1. 3R-silver indium oxide: HSE calculated largest gap near EF 1.636 eV, calculated energy of the lowest unoccupied state relative to the highest occupied state 1.636 eV [observed: band gap 2.1 eV (3-layer polytype, powder, diffuse reflectance)]
2. SbAsTe₃ (No. 12), Pb_Sb center, 1 of 6 replaced: optB86b-vdW calculated largest gap near EF 0.225 eV, calculated energy of the lowest unoccupied state relative to the highest occupied state 0.000 eV
3. BeAg₂SiSe₄ (No. 82), Mn_Ag center (site 1 of 2), dopant: Mn, 10%: GGA-PBEsol calculated largest gap near EF 0.908 eV, calculated energy of the lowest unoccupied state relative to the highest occupied state 0.000 eV
4. ordered Cs₂K₀.₅Li₀.₅FeF₆ (No. 166): HSE calculated largest gap near EF 5.280 eV, calculated energy of the lowest unoccupied state relative to the highest occupied state 5.280 eV, maximum spin magnetic moment on a single atom 4.238 Bohr magnetons
5. MgZn₂O₃ (No. 139), Al_Zn center, dopant: Al, 25%: HSE calculated largest gap near EF 1.794 eV, calculated energy of the lowest unoccupied state relative to the highest occupied state 0.000 eV [observed: MgZn2O3 (alloy, P63mc): band gap 3.99 eV (film, optical transmission)]
6. ordered Mg₀.₂₅Cd₀.₇₅Se₀.₅Te₀.₅ (No. 35), Bi_Te center, 1 of 8 replaced: GGA-PBEsol (remark: doubtful: the moment doesn't fit the electron count, so bands are partly filled on this k-mesh) calculated largest gap near EF 0.232 eV, calculated energy of the lowest unoccupied state relative to the highest occupied state 0.000 eV
7. ordered Sn₀.₇₅Ge₀.₂₅S₀.₇₅Se₁.₂₅ (No. 6): DD-r2SCANH calculated largest gap near EF 1.220 eV, calculated energy of the lowest unoccupied state relative to the highest occupied state 1.220 eV
8. TaNbV2O10 (P1): r2SCAN+D3(BJ) calculated largest gap near EF 2.140 eV, calculated energy of the lowest unoccupied state relative to the highest occupied state 2.140 eV
9. Al₂B₅N₇ (No. 8), V_Al⁰ center, calculated in a cell of 70 atoms: HSE (remark: doubtful) calculated largest gap near EF 1.565 eV
10. NbVO₅ (No. 62), In_V center, 1 of 4 replaced: LDA calculated largest gap near EF 1.802 eV, calculated energy of the lowest unoccupied state relative to the highest occupied state 0.000 eV
11. ordered Cd₀.₄Hg₀.₂Zn₀.₄S (No. 8): HSE calculated largest gap near EF 1.966 eV, calculated energy of the lowest unoccupied state relative to the highest occupied state 1.966 eV
12. RbScTl2Cl6 (R3), Ni substituting for Tl (site 1 of 2), 1 in 6: SOGGA11-X (remark: doubtful) calculated largest gap near EF 5.149 eV
13. CdZn₂S₃ (No. 44), In_Cd center, 1 of 5 replaced: HSE calculated largest gap near EF 2.301 eV, calculated energy of the lowest unoccupied state relative to the highest occupied state 0.000 eV
14. silver sulfide (Ag₂S) (No. 63): r2SCAN50 calculated largest gap near EF 4.495 eV, calculated energy of the lowest unoccupied state relative to the highest occupied state 4.495 eV [observed: Ag2S (α, monoclinic): band gap 1.0 eV (298 K, approximate)]
15. K₂SiP₂ (No. 72), Al_Si center, 1 of 6 replaced: revTPSS calculated largest gap near EF 1.459 eV, calculated energy of the lowest unoccupied state relative to the highest occupied state 0.000 eV
16. Cs2SnCl4Br2 (I4/mmm): evGW0@r2SCAN (remark: doubtful) calculated largest gap near EF 5.007 eV
17. hexagonal InGaO3 (P63/mmc), Pb substituting for In, 16.7% Pb: HSE calculated largest gap near EF 1.602 eV, calculated energy of the lowest unoccupied state relative to the highest occupied state 0.000 eV [observed: undoped InGaO3 (β-Ga2O3 type, C2/m): band gap 3.3 eV (approximate)]
18. MgZn₆Se₇ (No. 160): B1WC calculated largest gap near EF 2.341 eV, calculated energy of the lowest unoccupied state relative to the highest occupied state 2.341 eV
19. 1T-hafnium disulfide, Cu_Hf center, 1 of 9 replaced: HSE (remark: doubtful: the moment doesn't fit the electron count, so bands are partly filled on this k-mesh) calculated largest gap near EF 0.459 eV, calculated energy of the lowest unoccupied state relative to the highest occupied state 0.000 eV, net μ_spin per cell 2.75 Bohr magnetons, maximum spin magnetic moment on a single atom 0.567 Bohr magnetons [observed: undoped HfS2 (P-3m1): band gap 1.96 eV (indirect)]
20. double perovskite calcium orthotellurate, Cd_Ca center (6-fold site), 1 of 12 replaced: HISS calculated largest gap near EF 6.149 eV, calculated energy of the lowest unoccupied state relative to the highest occupied state 6.149 eV
21. BaAgBiTe3 (P21/m), Se substituting for Te (6-fold site), 8.33% Se: DD-RSH-CAM calculated largest gap near EF 1.565 eV, calculated energy of the lowest unoccupied state relative to the highest occupied state 1.565 eV
22. SrBiAsO₅ (No. 2): PBE0 calculated largest gap near EF 5.310 eV, calculated energy of the lowest unoccupied state relative to the highest occupied state 5.310 eV
23. ordered In₀.₅Ga₀.₅P₀.₅Sb₀.₅ (No. 24), V_P⁰ center, calculated in a cell of 32 atoms: HSE calculated largest gap near EF 0.685 eV, calculated energy of the lowest unoccupied state relative to the highest occupied state 0.000 eV
24. MgCdZn₄O₆ (No. 143), Mg_Zn⁰ center (site 1 of 2), calculated in a cell of 36 atoms: HISS calculated largest gap near EF 3.598 eV, calculated energy of the lowest unoccupied state relative to the highest occupied state 3.598 eV